gallium sesquiselenide (Ga2Se3) (space group Cmc21, #36) by sX-LDA => calculated band gap 1.29 eV [experiment: Ga2Se3 (phase not stated): band gap = 1.98 eV]
SrH2SnO2BrCl (space group Cm) by r2SCAN meta-GGA => electron effective mass 0.74 m_e
InGaAlAs3 (space group Pmm2) by r2SCAN meta-GGA => formation energy -0.48 eV/atom
Cu2LuLaO2S2 (space group P4mm, #99) by r2SCAN meta-GGA => calculated band gap 1.70 eV
InZn3AgS5 (space group P1, #1), pressurized to 3 GPa by DFT (PBEsol) (remark: doubtful) => mean electronic relative permittivity 6.713, long-wavelength refractive index (mean over directions) 2.591 [experiment: InZn3AgS5 (phase not stated) at ambient pressure: refractive index = 2.31 (at 1064 nm, in the basal plane, 298 K)]
TiBaN2 (space group I-42d, #122), pressurized to 20 GPa by r2SCAN+SOC => volume 14.6 Å³/atom
ZnHgSTe (space group I212121, #24), +1.5% strain along the [001] axis, no transverse cell relaxation by HSE06 hybrid DFT => calculated smallest direct gap 1.117 eV
Ga4Mg4PN3 (space group I4mm, #107) by r2SCAN meta-GGA => density 4.294 g/cm³, mean distance to the nearest neighbour 2.027 Å, lattice constant a 4.727 Å, lattice constant c 15.55 Å, mean distance from N to its nearest neighbour 1.862 Å, mean distance from P to its nearest neighbour 2.214 Å
Zn2NbTi3 (space group P4/mmm, #123) by PET-OMat-S (machine-learned potential) => elastic constant C44 63.42 GPa, Poisson's ratio (Hill average) 0.364
Sn2Ge3C (space group P3m1, #156), ε_biax = +1.2% in the (10-10) plane by DFT-LDA => density of states within about 0.2 eV of the Fermi level 0.126 states/eV per atom
CdSrSi (space group P63/mmc, #194), lattice parameters set to SrAgSi values by PET-MAD-S 1.6 (machine-learned potential) (remark: without LO-TO splitting) => highest zone-center phonon 307 cm-1
TiV2O4 (space group Imma) by r2SCAN meta-GGA => formation energy -2.77 eV/atom
AlTaZrC (space group P63mc, #186), lattice parameters set to TiTaAlC values by HISS+SOC => calculated band gap 0.00 eV
chalcopyrite AISe (space group I-42d, #122), -3% axial strain in the [110] direction by DFT (PBEsol) => energy relative to the unstrained cell 3.293 meV/atom, uniaxial stress, positive in tension -1.244 GPa
LuNaO2 (space group I41/amd, #141), lattice parameters set to NaYO2 values by r2SCANh => calculated smallest direct gap 5.202 eV
Mg2ZnN2 (space group C2/m) by r2SCAN meta-GGA => volume 13.3 Å³/atom
TiHf2Te6 (space group P-3m1, #164) by vdW-DF3-opt1 => density of states within about 0.2 eV of the Fermi level 0.398 states/eV per atom
Co2VTiSb2 (space group P-4m2, #115) by rSCAN (remark: doubtful: it includes the strain energy of another functional's geometry) => formation energy -0.43 eV/atom
InCaGe (space group C2/m, #12) by HSE06 hybrid DFT (remark: doubtful: it includes the strain energy of another functional's geometry) => formation energy -0.45 eV/atom
Co3Al2Ge2 (space group Immm), +0.5% biaxial strain in the (100) plane by SOGGA => calculated band gap 0.00 eV
B6SbP5 (space group P31m, #157) by HSE06 hybrid DFT => calculated band gap 1.70 eV
Rb2AsOF5 (space group I4mm) by r2SCAN meta-GGA => lattice constant a 5.905 Å, lattice constant c 8.992 Å, density 3.781 g/cm³, mean distance to the nearest neighbour 2.037 Å, mean distance from Rb to its 12 nearest neighbours 3.054 Å
V (space group Im-3m) by DFT (PBEsol) => volume 12.9 Å³/atom [experiment: volume = 13.73 Å³/atom (diffraction)]
Rh3CoSe8 (space group R-3m, #166) by HSE06 hybrid DFT => calculated band gap 0.00 eV
Y2AgAuTe (space group P-6m2), at 6 GPa by MACE-MPA-0 (machine-learned potential) => volume 24.6 Å³/atom
ordered Na0.5Li1.5Te (space group P-4m2, #115) by HSE06 hybrid DFT (remark: doubtful) => electron effective mass 0.39 m_e
Au3Zr2 (space group P4/nmm, #129) by r2SCAN meta-GGA => volume 19.2 Å³/atom
In2Te (space group Cmcm), +2% biaxial strain in the (100) plane by r2SCAN meta-GGA (remark: without LO-TO splitting) => highest zone-center phonon 108 cm-1
Pd5Si (space group R32) by HSE06 hybrid DFT => formation energy -0.36 eV/atom
Sn3Al2SiO11 (space group P1, #1) by HSE06+D3(BJ) => hole mass (harmonic mean over directions) 2.901 m_e, highest zone-centre vibration of the computed cell 1001 cm⁻¹
GaSnAgF6 (space group P3, #143), ε_biax = +1.5% in the (0001) plane by r2SCAN meta-GGA (remark: doubtful: two programs disagree under PBEsol) => lattice constant c 4.495 Å, mean distance to the nearest neighbour 2.017 Å, longest distance from Ag to its first shell of neighbours 2.578 Å
Al2Sc (space group P6/mmm, #191) by r2SCAN meta-GGA => formation energy -0.51 eV/atom [experiment: Al2Sc (Fd-3m): formation enthalpy = -141.6 kJ/mol (reaction calorimetry)]